rev-vdW-DF2 predicts that WMoSe3Te (P3m1) has a formation energy of -0.49 eV/atom. DFT-PBE predicts that anti-rutile Ti₂N (+1% biaxial strain in the (001) plane) has a volume of 12.6 Å³/atom. As measured, unstrained Ti2N (P42/mnm) has a volume of 12.37 Å³/atom (diffraction). DFT-PBEsol predicts that monoclinic NiP₂ (C2/c, #15) (-0.8% biaxial strain in the (100) plane) has a lattice constant a of 6.364 Å, a lattice constant b of 5.521 Å, a lattice constant c of 5.533 Å, a density of 4.737 g/cm³, a mean distance to the nearest neighbour of 2.163 Å and a shortest distance from P to its first shell of neighbours of 2.163 Å. When NiP2 (C2/c) is measured, a = 6.374, b = 5.616, c = 5.629 Å (single crystal, 100 K, single-crystal X-ray diffraction, on the paper's own axes). When unstrained NiP2 (C2/c) is measured, the density is 4.62 g/cm³. DFT-PBE predicts that InAlAsSb (Pmm2, #25) (+1% biaxial strain in the (001) plane, other dimensions held) has an energy relative to the unstrained cell of 1.643 meV/atom and a mean in-plane stress, positive in tension of 1.070 GPa. PET-MAD-S 1.6 (machine-learned potential) gives GeSi₂C₂Sn (P3m1, #156) (+1.2% biaxial strain in the (0001) plane) an energy relative to the unstrained cell of 3.163 meV/atom and a mean in-plane stress, positive in tension of 2.686 GPa. DFT-PBE gives Pb2SnTiS6 (Amm2) (at 2 GPa) a calculated band gap of 0.00 eV. DFT-PBEsol gives Pb2NiWO6 (Fm-3m) (+1% uniaxial strain along [001]) a volume of 12.3 Å³/atom. DFT-PBEsol gives a 2D slab of FeTe a work function of 4.38 eV. DFT-PBEsol gives Bi₂RuVO₆ (P4/mmm, #123) a volume of 11.8 Å³/atom. AM05 gives W (Im-3m) a volume of 15.7 Å³/atom. In the lab, it shows a volume of 15.85 Å³/atom (diffraction). MACE-MPA-0 (machine-learned potential) predicts that ordered Cd₀.₅Zn₀.₅S (P3m1, #156) (on the lattice of CdZnSe2) has an elastic constant C44 of 17.15 GPa. DFT-PBEsol predicts that TlI-type AgCl has a calculated band gap of 0.30 eV. Experiment gives AgCl (Fm-3m) a band gap of 3.2 eV (298 K). PBE+U gives GdPt₂Sn₂ (P4/nmm, #129) a largest spin moment on one atom of 6.940 μB. SevenNet-l3i5+D3(BJ) (machine-learned potential) predicts that ordered Sn₀.₂Si₀.₈C (R3m, #160) has a lowest optical phonon at the zone centre (negative if imaginary) of 97.39 cm⁻¹. DFT-PBEsol gives Mg₂SiO₄ (P3̄m1, #164) a calculated smallest direct gap of 4.681 eV. In experiments on Mg2SiO4 (forsterite, Pnma), the band gap is 8.8 eV. PBE+U predicts that Cd3ZnCrO6 (Cc) has a magnetic moment of 0.18 μB/atom. DFT-PBEsol predicts that LaH₂F (P6/mmm, #191) (-0.8% uniaxial strain along [11-20]) has a volume of 17.0 Å³/atom. PET-OMAD-S (machine-learned potential) gives SrSnBi₂ (I4/mmm, #139) (-0.8% uniaxial strain along [110]) a volume of 29.9 Å³/atom. DFT-PBEsol gives Sn2SSe (P4/mmm) (remark: without LO-TO splitting) a highest zone-center phonon of 98 cm-1. DFT-r2SCAN gives FeCuSi4 (R-3m) a formation energy of -0.03 eV/atom. DFT-HSE06 gives InScO₃ (P6₃/mmc, #194) a calculated band gap of 4.00 eV. DFT-r2SCAN predicts that epsilon-TaN (P6̄2m, #189) (-1.5% biaxial strain in the (10-10) plane) has a volume of 11.2 Å³/atom. When unstrained TaN (P-62m) is measured, the volume is 11.34 Å³/atom (diffraction). MACE-MPA-0 (machine-learned potential) gives Co₄Hf₄Si₇ (I4/mmm, #139) (+1% uniaxial strain along [001]) a volume of 13.9 Å³/atom. DFT-PBE predicts that Cd2SeTe (R3m) has a lattice constant a of 4.538 Å, a lattice constant c of 22.23 Å, a density of 5.421 g/cm³, a mean distance to the nearest neighbour of 2.732 Å and a shortest distance from Cd to another atom of 2.681 Å. PBE+D3(BJ) gives Mg₂AsBr (R3m, #160) (remark: without LO-TO splitting) a highest zone-center phonon of 340 cm-1. DFT-PBE predicts that MnPbO4 (Cmmm) (on the lattice of MnSnO4) has a largest spin moment on one atom of 2.707 μB. PBE+U gives Cs₂Cr₆O₁₃ (C2/m, #12) a magnetic moment of 0.57 μB/atom. DFT-HSE06 predicts that Na₂AgBi₃S₆ (C2/m, #12) (remark: doubtful: the step to a band edge, which was taken from another method's bands, may not hold here) has a calculated smallest direct gap of 2.032 eV. DFT-r2SCAN predicts that ZnCu2SnO4 (P4mm) (remark: doubtful) has a density of states within about 0.2 eV of the Fermi level of 0.244 states/eV per atom. PET-OMat-S (machine-learned potential) gives Ag5CuSn2 (Pm) (+0.5% uniaxial strain along [100]) a volume of 18.7 Å³/atom. PBE+U gives LiNbO3-type MgTiO₃ (R3c, #161) a hole mass (harmonic mean over directions) of 1.800 m_e. DFT (LDA) gives rhombohedral perovskite KNbO₃ an electron effective mass of 0.53 m_e.